DFT results

A 2D form of Al₂SeS [P6₃mc, #186] (1-layer) was studied in HSE06 hybrid DFT, where its ionization potential equals 6.61 eV.
a (010)-oriented GaAlAsP surface [Cm, #8] (5.9 Å thick layer) was studied in SevenNet-0 (machine-learned potential), where its surface formation energy equals 0.69 J/m².
Within DFT (PBEsol), a (010)-oriented TlVO₃ surface [Pbcm, #57] (21.9 Å thick layer) is found to have a mean distance to the closest neighbouring atom of 1.895 Å, a z_max − z_min of the slab's atomic positions of 21.24 Å and a shortest interatomic distance d_min of 1.607 Å.
Within HSEsol, Hg₂Zn₂S₃Se [P3m1, #156] is found to have a theoretical largest eigenvalue gap in the neighborhood of the Fermi level of 0.530 eV and a theoretical energy gap between occupied and unoccupied states of 0.530 eV.
Within HSE06@PBE, a (112̄0)-oriented CdZnSe₂ surface [R3m, #160] (4.1 Å thick layer) is found to have a theoretical band gap of 3.01 eV. Measurements on bulk CdZnSe2 (alloy, F-43m) find a band gap of 2.1 eV (experimental value quoted from Adachi's 2009 compilation).
Within DFT (PBEsol), a (100)-oriented HInO₂ surface [Pmn2₁, #31] (8.2 Å thick layer) is found to have a surface formation energy of 1.32 J/m².
Within DFT (PBEsol), AlInGa2Zn2O8 [Pm] is found to have an avg. distance from In to its 6 NNs of 2.205 Å and an avg. distance from Al to its 6 NNs of 2.003 Å.
Within MACE-MPA-0 (machine-learned potential), a neutral N interstitial in marcasite-type RuAs2 [Pnnm] (24-atom cell, Ru-rich) is found to have an E_f of 2.09 eV.